DFT results

Compound  Space group  System  Functional  Remark  Result  experimental value
trigonal Zn₄SSeTe₂  P3m1  -  DFT (r2SCAN)  without LO-TO splitting  ω_max(Γ) 306 cm^-1  -
monoclinic TaTi₃C₂  Pm  -  DFT (r2SCAN)  -  ΔHf -0.74 eV atom⁻¹  -
Pb3SnS4  P4/mmm  -  PET-OMat-S (machine-learned potential)  -  ΔHf -0.52 eV atom⁻¹  -
monoclinic Rb₂LaBiTe₂S₂  P2/m  -  hybrid DFT (HSE06)  -  hole eff. mass (directional harmonic avg.) 0.912 mₑ  -
rhombohedral GaMg₂Ge  R3m  -  HISS  -  calculated VBM–CBM gap 0.00 eV  -
tetragonal MgY₂Ag  P4mm  -  WC  -  average DOS within approximately ±0.2 eV of the Fermi level 1.272 states/eV per atom; average Fermi velocity 2.417 10⁵ m/s  -
rhombohedral HgGeSb₂  R-3m  at the lattice parameters of InGeSb₂  DFT (r2SCAN)  -  average DOS within approximately ±0.2 eV of the Fermi level 0.518 states/eV per atom; average Fermi velocity 9.716 10⁵ m/s  -
tetragonal AgInTe₂  P-4m2  -  mBEEF  -  V/N 33.9 Å³/atom  AgInTe2 (I-42d): volume = 33.02 Å³/atom (diffraction)
Zr2TiPt3GeSi2  Imm2  +0.75% shear strain between [010] and [001]  GLLB-SC  -  calculated VBM–CBM gap 1.61 eV  -
tetragonal TiHfGa₆  P4/mmm  -  DFT (r2SCAN)  -  ΔHf -0.34 eV atom⁻¹  -
CdZn2S3  I-4m2  +2.25% biaxial strain in the (001) plane, other dimensions held  DFT-PBEsol  -  effective mass of electrons 0.14 mₑ  -
rhombohedral Y₂AsTe  R-3m  at the lattice parameters of Y₂PTe  optB88-vdW  -  average DOS within approximately ±0.2 eV of the Fermi level 0.372 states/eV per atom; average Fermi velocity 6.213 10⁵ m/s  -